formula; space group; system; functional; remark; maximum zone-center phonon frequency (no LO-TO splitting) [1/cm]; lab value
ZnTiGa2 intermetallic; P4/mmm, #123; using the MgTiGa2 cell parameters; PET-MAD-S 1.6 (machine-learned potential); without LO-TO splitting; 222; -
ordered Sn0.5Ge2.5C; R3m, #160; (0001) in-plane biaxial strain of +0.75%; PET-OMAD-S (machine-learned potential); without LO-TO splitting; 818; -
Ga7AlN5As3; P3m1, #156; -; r²SCAN; without LO-TO splitting; 615; -
ScAlSn intermetallic; Cmcm, #63; -; PBEsol; without LO-TO splitting; 297; -
Ru3RhSn8 intermetallic; P422, #89; (100) in-plane biaxial strain of -1%; MACE-MPA-0 (machine-learned potential); without LO-TO splitting; 180; -
AuZn5 intermetallic; P-62m, #189; P = 7.5 GPa; HSE06; without LO-TO splitting; 228; -
gold silver tin antimonide Au2Ag2SnSb; R3m, #160; -; PBEsol; without LO-TO splitting; 156; -
He; Pm-3n, #223; -; LDA; without LO-TO splitting; 316; -
ZrTe2S6; C2/m, #12; (001) in-plane biaxial strain of -3%; rVV10; without LO-TO splitting; 304; -
CoAl2 intermetallic; Fm-3m, #225; -; PBEsol; without LO-TO splitting; 332; -
TiGeO4; Cmmm, #65; -; PET-OMAD-S (machine-learned potential); without LO-TO splitting; 789; -
Fr2NaAlF6; Fm-3m; -; HSE06; without LO-TO splitting; 516; -
ordered Ga0.2In0.8P0.4As0.6; Imm2, #44; (001) in-plane biaxial strain of +2%; PBEsol; without LO-TO splitting; 309; -
Heusler InLaAg2; -; -; WC; without LO-TO splitting; 138; -
ordered Sr0.5Ca0.5Bi2O4; Cm, #8; (100) in-plane biaxial strain of +1.2%; r2SCAN+D3(BJ); without LO-TO splitting; 686; -
Sc2AuIn; P4/mmm; at 2 GPa; LDA; "doubtful; without LO-TO splitting"; 244; -
SrBaNBr; R-3m, #166; -; LDA; without LO-TO splitting; 441; -
ordered Cd0.5Zn0.5S0.75Se0.25; Pmm2, #25; -; PET-OMat-S (machine-learned potential); without LO-TO splitting; 293; -
K2SiP2; Ibam, #72; -; PBEsol; without LO-TO splitting; 484; -
SiC; P3m1; -; LDA; without LO-TO splitting; 932; SiC (3-layer polytype, F-43m): highest zone-centre phonon 795 cm⁻¹ (Raman)
Cu2O; Pn-3m; +3% biaxial strain in the (111) plane; r²SCAN; without LO-TO splitting; 643; unstrained Cu2O (cuprite, Pn-3m): highest zone-centre phonon 605 cm⁻¹ (single crystal, infrared reflectance with Kramers-Kronig transformation)
Ni3In2Ag intermetallic; P6/mmm, #191; -; MACE-MPA-0 (machine-learned potential); without LO-TO splitting; 211; -
ordered In0.75Ga0.25Sb0.25As0.75; Amm2, #38; -; PET-OMat-S (machine-learned potential); without LO-TO splitting; 218; -
ordered Cd0.2Zn0.8Se0.2Te0.8; R3m, #160; -; HSE06; without LO-TO splitting; 219; -